Computed values

Q: What does HSE06 give for the (100) surface of ThOS (P4/nmm) (7.9 Å film)?
A: The theoretical lowest direct band-gap energy E_dir is 3.224 eV.
Measurements on ThOS (P4/nmm) find an optical gap of 2.22 eV (at an unstated temperature, by optical absorption, on a single crystal).